[r2SCAN] Heusler Co2FeSn in Fm-3m: net moment = 1.50 μB per atom [experimental value: Co2FeSn (Fm-3m): saturation moment per atom = 1.295 μB (film, 5 K, magnetometry)]
[PBE] BaGe in P212121: density = 5.28 g/cm³, energy above competing phases = 54 meV/atom, cohesive energy = 3.37 eV/atom, states at Fermi level = 0.03 per eV per atom
[r2SCAN+U] KNiO2 in P212121: volume = 14.8 Å³ per atom
[r2SCAN] MnVN2 in Cmcm: energy of formation = -0.88 eV per atom